With HSE, we obtain for the point defect C(Ga) in hexagonal YGaO₃ [P6₃cm] (1/6 substitution) a calculated widest gap near the Fermi level of 3.490 eV and a calculated gap between filled and empty levels of 0.000 eV.

With HSE, we obtain for the point defect Ni(Ga) in wurtzite GaP [P6₃mc] (1/18 substitution) a calculated widest gap near the Fermi level of 1.107 eV and a calculated gap between filled and empty levels of 0.187 eV. When GaP (P63mc) is measured, the band gap is 2.19 eV (nanostructure, film, 10 K, photoluminescence excitation).

With MS2, we obtain for the neutral point defect Al(As) (site 5 of 6) in trigonal Ga₂AlAs₃ [P3m1] (calculated in a cell of 36 atoms) (remark: doubtful) a calculated widest gap near the Fermi level of 0.431 eV.

With revM06, we obtain for orthorhombic BiO₂ [Pnna] a calculated widest gap near the Fermi level of 4.048 eV and a calculated gap between filled and empty levels of 4.048 eV. Measurements on BiO2 (monoclinic, C2/c) find an optical gap of 2.0 eV (powder, UV-Vis diffuse reflectance).

Calculations on the neutral point defect Seᵢ in trigonal Ga₈TeSe₅S₂ [P3m1] (calculated in a cell of 48 atoms) with HSE06+D3(BJ) yield a calculated widest gap near the Fermi level of 1.431 eV and a calculated gap between filled and empty levels of 1.431 eV.

Calculations on monoclinic FeSbSe [P2₁/c] with GGA-PBEsol yield a calculated widest gap near the Fermi level of 0.541 eV and a calculated gap between filled and empty levels of 0.541 eV.

With HISS, we obtain for the point defect Cs(Rb) (7-fold site) in monoclinic Rb₂LiAsO₄ [P2₁] (1/8 substitution) a calculated widest gap near the Fermi level of 6.583 eV and a calculated gap between filled and empty levels of 6.583 eV.

With DD-PBE0, we obtain for a neutral In-on-Al antisite (site 1 of 2) in Y2In3Al3N8 [P-4] (32-atom cell) a calculated widest gap near the Fermi level of 2.220 eV and a calculated gap between filled and empty levels of 2.220 eV.

With HSE06+D3(BJ), we obtain for the neutral point defect I(Te) (next to 1 Cr and 2 Te) in monoclinic CrTe₂I [C2/m] (calculated in a cell of 24 atoms) (remark: doubtful: the moment doesn't fit the electron count, so bands are partly filled on this k-mesh) a calculated widest gap near the Fermi level of 0.361 eV, a calculated gap between filled and empty levels of 0.000 eV, a net spin moment of the cell of 16 μB and a largest spin moment on one atom of 3.388 μB.

With HSE, we obtain for I substituting for Te (site 9 of 9) in Zn10STe9 [Cm] (11.1% I) a calculated widest gap near the Fermi level of 1.487 eV and a calculated gap between filled and empty levels of 0.000 eV.

Calculations on the neutral point defect V(O) (site 5 of 8) in monoclinic SrTi₂O₅ [C2] (calculated in a cell of 48 atoms) with r2SCAN+D3(BJ) yield a calculated widest gap near the Fermi level of 1.711 eV and a calculated gap between filled and empty levels of 0.239 eV.

With HSE, we obtain for the neutral point defect V(Sb) (site 2 of 4) in monoclinic Al₃PSb₂ [Pm] (calculated in a cell of 48 atoms) a calculated widest gap near the Fermi level of 0.719 eV and a calculated gap between filled and empty levels of 0.000 eV.

Calculations on rhombohedral SrMnF₆ [R3̄m] with HISS yield a calculated widest gap near the Fermi level of 6.375 eV, a calculated gap between filled and empty levels of 6.375 eV and a largest spin moment on one atom of 2.656 μB.

With r2SCANh, we obtain for Ga3PAsSb [Pmn21] a calculated widest gap near the Fermi level of 0.981 eV and a calculated gap between filled and empty levels of 0.981 eV.

Calculations on the neutral point defect V(Cl) (1-fold site) in tetragonal Cs₂TlCl₅ [I4mm] (calculated in a cell of 32 atoms) with DSH (remark: doubtful) yield a calculated widest gap near the Fermi level of 2.939 eV.

Calculations on the point defect Fe(Si) (site 1 of 3) in monoclinic SiO₂ [C2/m] (1/12 substitution) with HSE yield a calculated widest gap near the Fermi level of 2.061 eV, a calculated gap between filled and empty levels of 2.061 eV, a net spin moment of the cell of 4 μB and a largest spin moment on one atom of 3.232 μB. When undoped SiO2 (phase not stated) is measured, the band gap is 9.0 eV (300 K).

With HSE, we obtain for BaYF5 [C2/c] a calculated widest gap near the Fermi level of 9.692 eV and a calculated gap between filled and empty levels of 9.692 eV.

With AM05, we obtain for the point defect Br(O) in rhombohedral YBiO₃ [R3c] (Br doping level: 8.33%) a calculated widest gap near the Fermi level of 1.836 eV and a calculated gap between filled and empty levels of 0.162 eV. As measured, YBiO3 (defective fluorite-type cubic, Fm-3m) has a smallest direct gap of 3.6 eV (film, spectroscopic ellipsometry and optical transmission).

Calculations on cubic Mg₆SnO₈ [Fm3̄m] with WC yield a calculated widest gap near the Fermi level of 3.903 eV and a calculated gap between filled and empty levels of 3.903 eV.

With B3LYP, we obtain for the point defect Sc(V) in orthorhombic InVO₄ (1/6 substitution) a calculated widest gap near the Fermi level of 2.704 eV, a calculated gap between filled and empty levels of 2.704 eV, a net spin moment of the cell of 2 μB and a largest spin moment on one atom of 0.840 μB.

With HISS, we obtain for the point defect Rh(Pb) in β-PbO₂ [P4₂/mnm] (1/8 substitution) a calculated widest gap near the Fermi level of 0.825 eV, a calculated gap between filled and empty levels of 0.825 eV and a largest spin moment on one atom of 0.722 μB. As measured, undoped PbO2 (β, P42/mnm) has an optical gap of 1.7 eV.

Calculations on the point defect Ge(P) (next to 4 Ga) in orthorhombic Ga₅AlP₄Sb₂ [Pmm2] (1/8 substitution) with HSE yield a calculated widest gap near the Fermi level of 0.463 eV and a calculated gap between filled and empty levels of 0.000 eV.

Calculations on the neutral point defect Cuᵢ in triclinic RbGaF₃ [P1] (calculated in a cell of 30 atoms) with HSE yield a calculated widest gap near the Fermi level of 2.182 eV, a calculated gap between filled and empty levels of 1.496 eV, a net spin moment of the cell of 1 μB and a largest spin moment on one atom of 0.140 μB.

With optB86b-vdW, we obtain for the neutral point defect Heᵢ in rhombohedral Ag₃SbSe₃ [R3̄] (calculated in a cell of 28 atoms) a calculated widest gap near the Fermi level of 0.512 eV and a calculated gap between filled and empty levels of 0.512 eV.